First-principles data

crystal; space group; system; method; mean atomic volume [Å3/atom]; measured
brookite TiO2; Pbca; -; LDA; 10.4; volume = 10.72 Å³/atom (diffraction)
trigonal MgSe₃Zn₂; No. 156; -; TPSS; 24.3; -
spinel Cr₂HgS₄; -; -; MACE-MPA-0 (machine-learned potential); 19.8; -
tetragonal Hg₄S₃Te; No. 121; (001) plane strained biaxially by -1.2%; GGA-PBEsol; 27.4; -
orthorhombic HgPbPt; No. 74; -; PET-OMat-S (machine-learned potential); 22.8; -
monoclinic Si₂TaTi; No. 6; at p = 7.5 GPa; r²SCAN; 14.4; -
monoclinic B₄N₃P; No. 8; (001) plane strained biaxially by +0.75%; PET-OMat-S (machine-learned potential); 7.4; -
tetragonal Al₂AsInP₂; No. 119; -; GFN1-xTB (tight binding); 22.9; -
monoclinic Ge₈SiSn; No. 8; -; r²SCAN; 23.6; -
L12 TiAl3; Pm-3m; -; MACE-MPA-0 (machine-learned potential); 15.5; -
KBiO2; R-3m; -; r²SCAN; 17.4; KBiO2 (C2/c): volume = 18.92 Å³/atom (diffraction)
hexagonal Pd₈SiTa₃; No. 187; -; GGA-PBEsol; 15.2; -
monoclinic Mo₂W₃; No. 12; (010) plane strained biaxially by +2%; GGA-PBE; 16.4; -
Ti3Ag; Pm-3m; -; GGA-PBEsol; 16.4; Ti3Ag (P4/mmm): volume = 17.31 Å³/atom (diffraction)
monoclinic Bi₂O₈TiW; No. 5; uniaxial [010] strain of -1.2%; PET-OMat-S+D3(BJ) (machine-learned potential); 12.9; -
orthorhombic Cu₂O₅Zn₃; No. 44; -; r²SCAN; 11.7; -
TiNbMo2; Imm2; +1.6% biaxial strain in the (001) plane; GGA-PBEsol; 16.1; -
rhombohedral BiInSeTe₂; No. 160; -; rVV10; 32.5; -
Li7Sn2; Cmmm; +0.5% uniaxial strain along [010]; rev-vdW-DF2; 18.0; unstrained Li7Sn2 (Cmmm): volume = 17.84 Å³/atom (diffraction)
monoclinic Ag₂O₇P₂Pd; No. 15; (010) plane strained biaxially by +1%; PET-OMat-S (machine-learned potential); 14.5; unstrained Ag2O7P2Pd (C2/c): volume = 13.71 Å³/atom (293 K, diffraction)
rhombohedral Co₃GePtSi₃; No. 146; (0001) plane strained biaxially by -2.4%; PET-MAD-S 1.6 (machine-learned potential); 11.6; -
CoAgCu2; Pmm2; -; GGA-PBEsol; 12.6; -
ScIn2GaO6; R3; +1.5% biaxial strain in the (10-10) plane; SevenNet-l3i5 (machine-learned potential); 12.3; -
orthorhombic C₂Nb₂STa₂Te; No. 25; uniaxial [010] strain of +3%; GGA-PBE; 15.1; -